DFT results

Q: What does revPBE+D3(BJ) give for an atomically thin sheet of InGa2AlS6 in Cm, #8 (1L) (remark: doubtful)?
A: The ionization energy is 6.14 eV.

Q: What does PBE give for the (001) surface of AuCuIn in Cmcm (11.3 Å film)?
A: The γ_surf is 0.76 J/m^2.

Q: What does PBE give for a (010)-oriented surface of MgAl2 in Cmmm, #65 (12.6 Å thick layer)?
A: The γ_surf is 0.77 J/m^2.

Task: estimate the PBEsol result for In2GaAl3P6 in P31m, #157 (remark: doubtful: it includes the strain energy of another functional's geometry).
Answer: E_f -0.41 eV per atom

Task: estimate the PBEsol result for a (100)-oriented surface of TiVSi2 in Immm, #71 (6.8 Å thick layer).
Answer: average DOS within approximately ±0.2 eV of the Fermi level 0.801 states/eV per atom

Q: What does SevenNet-l3i5 (machine-learned potential) give for a neutral vacant selenium site (next to 3 Mg and 1 Zn) in MgZnSe2 in R3m, #160 (28-atom supercell, referenced to the pure elements)?
A: The E_form is 3.88 eV.

Task: estimate the r2SCAN result for titanium monosilicide in P6_3/mmc, #194 (remark: doubtful).
Answer: average DOS within approximately ±0.2 eV of the Fermi level 0.340 states/eV per atom

Task: estimate the PBE result for a neutral aluminum-on-copper antisite defect in θ-Al2Cu in I4/mcm, #140 (24-atom host supercell, Al-rich regime).
Answer: E_form 0.31 eV

Q: What does r2SCAN+rVV10 give for tetraindium tritelluride in R-3m, #166 (remark: doubtful)?
A: The average DOS within approximately ±0.4 eV of the Fermi level is 0.416 states/eV per atom.

Task: estimate the PBEsol result for a (110)-oriented surface of zinc-blende gallium(III) nitride (11.3 Å thick layer).
Answer: average nearest-neighbor distance 1.912 angstrom, film thickness measured between the outermost atomic centers 9.608 angstrom and shortest interatomic distance 1.844 angstrom

Task: estimate the PBE result for a (11-20)-oriented surface of InGaN2 in P3m1, #156 (10.2 Å thick layer).
Answer: computed energy gap 0.68 eV
As measured, In0.5Ga0.5N (alloy, wurtzite, P63mc) has a band gap of 1.75 eV (film, 295 K, optical absorption).

Task: estimate the PET-OMAD-S (machine-learned potential) result for Cu2NI in I-4m2.
Answer: E_f 0.30 eV per atom